According to r²SCAN+rVV10, a (100) slab of MgNiSn2 [No. 65] (9.2 Å thick) (remark: doubtful) has a density of states within about 0.2 eV of the Fermi level of 0.581 states/eV per atom.
At the HSE06 level, Tl5HgNb2S8 [No. 119] (dopants far apart) (remark: doubtful: it includes the strain energy of another functional's geometry) shows an interaction energy of the pair (negative for attraction) of -0.724 eV.
According to HSE06, IrCo3Ni [No. 8] has a density of states within about 0.4 eV of the Fermi level of 0.296 states/eV per atom, a spin polarisation near the Fermi level of -15.79 % and a largest spin moment on one atom of 2.237 μB.
At the PBEsol level, Li incorporated on the Zn sublattice (8-fold site) in Ca3Zn4 [No. 12] (1 of 20 replaced) shows a substitution energy of 0.52 eV.
At the PBEsol level, Fr3YLu2S6 [No. 12] shows a volume of 27.9 Å³/atom.
According to r2SCAN, the (11-20) surface of SrCaNI [R-3m] (5.8 Å film) has a theoretical band gap of 0.81 eV.
At the MACE-MPA-0 (machine-learned potential) level, a neutral Fe monovacancy in ScFe4Ga [No. 216] (supercell size: 24 atoms, reference: pure elements) shows a formation energy of 1.45 eV.
At the r2SCAN level, Heusler YCu2In shows a theoretical band gap of 0.00 eV.
According to r2SCAN, a (11-20) slab of CoAgCu2 [No. 160] (5.2 Å thick) has a magnetic moment of 0.49 μB/atom.
According to r2SCAN, O incorporated on the N sublattice (next to 1 Al and 5 Sc) in YSc3Al2N6 [No. 8] (dopant: O, 8.33%) has a theoretical widest gap near the Fermi level of 1.058 eV and a theoretical gap between filled and empty levels of 0.000 eV.
According to PBEsol, a (110) slab of Hf2TiRh3 [No. 123] (8.7 Å thick) has a surface energy of 1.86 J/m2.
At the r2SCAN level, a (100) slab of MgHg2Te3 [No. 44] (9.2 Å thick) shows an electron affinity of 3.99 eV.
According to r²SCAN+D3(BJ)-ATM+SOC, Mg6In2N [Fm-3m] has a volume of 18.8 Å³/atom.
At the r2SCAN level, As incorporated on the P sublattice (site 3 of 3) in InAl2P3 [No. 9] (1 of 24 replaced) shows a lattice constant a of 6.875 Å, a lattice constant b of 11.93 Å, a lattice constant c of 6.870 Å, a mean distance from the doped site to its 4 nearest neighbours of 2.514 Å and a change in volume per atom of 0.356 %.
According to r²SCAN+SOC, MgSc2Hf [No. 166] has a density of states within about 0.2 eV of the Fermi level of 1.193 states/eV per atom and a mean Fermi velocity of 1.801 10⁵ m/s.
At the r2SCAN level, a neutral Sc monovacancy (next to 4 S and 2 Se) in Sc4SeS3 [No. 221] (supercell size: 32 atoms, reference: pure elements) (remark: doubtful) shows a formation energy of 0.49 eV.
According to r2SCAN, Cu2GeS3 [No. 44] has a density of states within about 0.4 eV of the Fermi level of 0.110 states/eV per atom.
According to HSE06, In3Ga2As5 [No. 5] has a theoretical widest gap near the Fermi level of 0.686 eV and a theoretical gap between filled and empty levels of 0.686 eV.
At the r²SCAN+SOC level, the (111) surface of Ba2Sr6Au [Fm-3m] (14.1 Å film) shows a work function of 2.57 eV.
At the DSH level, a neutral Ca-on-I antisite (site 1 of 2) in Ca2HgI4 [R-3m] (28-atom cell) (remark: doubtful) shows a theoretical widest gap near the Fermi level of 1.599 eV and a net spin moment of the cell of 1 μB.
According to LDA, MoCu3Se4 [P-43m] has a density of states within about 0.4 eV of the Fermi level of 0.772 states/eV per atom.
According to r2SCAN, a neutral In vacancy (next to 3 As and 1 Sb) in In4Ga3As4Sb3 [Cm] (42-atom cell, from the pure elements) (remark: doubtful) has a formation energy of 1.83 eV.
At the rev-vdW-DF2 level, S substituting for P (next to 6 Ru and 3 Ti) in TiRuP [P31m] (1 in 9) shows a density of states within about 0.4 eV of the Fermi level of 0.656 states/eV per atom.
According to HSE06, a neutral In-on-Ba antisite defect in BaInP [No. 129] (supercell size: 24 atoms, reference: pure elements) (remark: doubtful: it includes the strain energy of another functional's geometry) has a formation energy of 3.11 eV.
According to BLYP, Fe incorporated on the Cu sublattice in Pt4Cu [No. 12] (1 of 6 replaced) has a spin polarisation near the Fermi level of -3.97 %, a net spin moment of the cell of 4.691 μB and a largest spin moment on one atom of 3.236 μB.
At the r2SCAN level, Nb incorporated on the Ti sublattice in A15 Ti3Pd (1 of 24 replaced) shows a lattice constant a of 5.046 Å, a mean distance from the doped site to its 14 nearest neighbours of 2.943 Å and a change in volume per atom of 0.319 %.
At the r²SCAN+rVV10 level, a neutral Bi vacancy in PbBiVO5 [P-1] (32-atom cell, from the pure elements) shows a formation energy of 6.08 eV.
According to r2SCAN, V4Cr [No. 166] has a volume of 12.8 Å³/atom.
At the r²SCAN+D3(BJ) level, NbW2S3TeSe2 [No. 8] shows a volume of 20.7 Å³/atom.
According to HSE06, MnBi2Se4 [No. 141] has a theoretical widest gap near the Fermi level of 1.739 eV, a theoretical gap between filled and empty levels of 1.739 eV and a largest spin moment on one atom of 4.417 μB. When MnBi2Se4 (C2/m) is measured, the ordered moment is 3.45 μB (single crystal, for Mn, 4.2 K, single-crystal neutron diffraction).
At the LDA level, Sc8Pt6SnGe [No. 42] shows a density of states within about 0.4 eV of the Fermi level of 0.692 states/eV per atom.
At the HSE06+D3(BJ) level, a neutral S monovacancy (site 1 of 8) in TiSn3S8 [No. 156] (supercell size: 48 atoms, reference: pure elements) (remark: doubtful: it includes the strain energy of another functional's geometry) shows a formation energy of 2.42 eV.